- rhombohedral ScCa2BiO6 (R3), applied [0001]–[11-20] shear of +1.12%: GW (G0W0@HSE06) theoretical electronic band gap 4.68 eV
- tetragonal BaMg2Si2 (I4/mmm): DFT (r2SCAN) ΔHf -0.40 eV atom⁻¹
- rhombohedral Ca2Co3Au (R-3m), +2% isotropic strain within the (10-10) plane: DFT (PBEsol) N(E) within ~0.2 eV of EF 0.813 states/eV per atom, spin polarization around the Fermi energy -57.48 %, max. atomic spin moment ms 1.463 μB, strain energy 6.422 meV atom⁻¹, mean in-plane normal stress in the tension-positive convention 3.118 GPa
- trigonal AsSeCl (P3m1): DSH theoretical electronic band gap 1.90 eV
- orthorhombic Ti2MoAu (Ama2): hybrid DFT (HSE06) (remark: doubtful: the average over energy may be far from the value at the Fermi level itself, and can even change the other way) N(E) within ~0.2 eV of EF 0.463 states/eV per atom
- cubic ScTiAl6 (Fm-3m): DFT (PBEsol) longitudinal wave speed cL in a polycrystal 7.790 km s⁻¹, transverse elastic wave velocity in the polycrystal 4.729 km s⁻¹, Debye temperature from elastic constants 615.8 K
- Rh2AuAl (P4/mmm): WC N(E) within ~0.2 eV of EF 0.946 states/eV per atom, mean Fermi velocity ⟨vF⟩ 3.003 10⁵ m/s
- cubic NiPt (Pm-3m), fixed NiAl cell: DFT (r2SCAN) net spin moment 0.57 μ_B/atom [measured: unstrained Ni0.5Pt0.5 (alloy, Fm-3m): saturation moment per atom 0.22 μB (average moment per atom)]
- orthorhombic Lu3ScSe3O4 (Amm2): hybrid DFT (HSE06) (remark: doubtful: the k-mesh, or the interpolation on it, may be too coarse) theoretical electronic band gap 0.93 eV
- sudovikovite (PtSe2): r²SCAN+D3(BJ) a 3.730 Å, length of lattice vector c 5.227 Å, ρ_calc 9.307 g cm⁻³, average nearest-neighbor distance 2.513 Å, distance from platinum to the closest atom in its first coordination shell 2.513 Å, d_max from Pt to its first coordination shell 2.513 Å [measured: a = 3.728, c = 5.081 Å (Cd(OH)2 type, 293 K, X-ray powder diffraction), density 9.53 g/cm³]
- trigonal InAl2N3 (P-3m1), +3% uniaxial strain parallel to [1-100]: PET-OMat-S (machine-learned potential) strain energy 8.797 meV atom⁻¹, uniaxial stress σ (positive in tension) 9.079 GPa
- stannite-type CuMn2InSe4, biaxially strained by -2.25% in the (001) plane, cell otherwise fixed: AM05 max. atomic spin moment ms 4.074 μB
- tetragonal CaZn2Cu4 (I4/mmm): DFT (PBEsol) volume per atom 14.3 Å^3/atom
- hexagonal VWS2Te2 (P-6m2): r²SCAN+rVV10 N(E) within ~0.2 eV of EF 0.476 states/eV per atom, spin polarization around the Fermi energy 24.79 %, max. atomic spin moment ms 1.222 μB
- tetragonal Ca4ZnO5 (I4): DFT (PBEsol) ΔHf -2.67 eV atom⁻¹
- hexagonal VPdGe (P-62m): DFT (PBEsol) (remark: not the ground state) net spin moment 0.37 μ_B/atom
- orthorhombic RuB2 (Pmmn): DFT (PBEsol) volume per atom 8.8 Å^3/atom [measured: volume 8.97 Å³/atom (diffraction)]
- cubic SrAg5 (F-43m), at a pressure of 1.5 GPa: DFT (PBEsol) (remark: without LO-TO splitting) highest-frequency Γ mode without LO–TO splitting 239 cm-1
- Fe3CoPd2 (P4/mmm): DFT (PBEsol) B0 199 GPa
- monoclinic Sr2CaIn3Bi6 (C2/m), applied [001]–[010] shear of +3%: DFT (PBEsol) lowest Γ-point phonon frequency excluding acoustic modes (imaginary reported as negative) 28.69 cm-1
- PtCu6Zn (P4/mmm): hybrid DFT (HSE06) (remark: doubtful: it includes the strain energy of another functional's geometry) ΔHf -0.14 eV atom⁻¹
- orthorhombic Zn5S2Se3 (Imm2): DFT-LDA (remark: doubtful: it includes the strain energy of another functional's geometry) ΔHf -0.75 eV atom⁻¹
- tetragonal Mg5Se2Te3 (I-4m2): MACE-MPA-0 (machine-learned potential) B0 41 GPa
- hexagonal Sn2PbSi (P-6m2): hybrid DFT (HSE06) (remark: without LO-TO splitting) highest-frequency Γ mode without LO–TO splitting 417 cm-1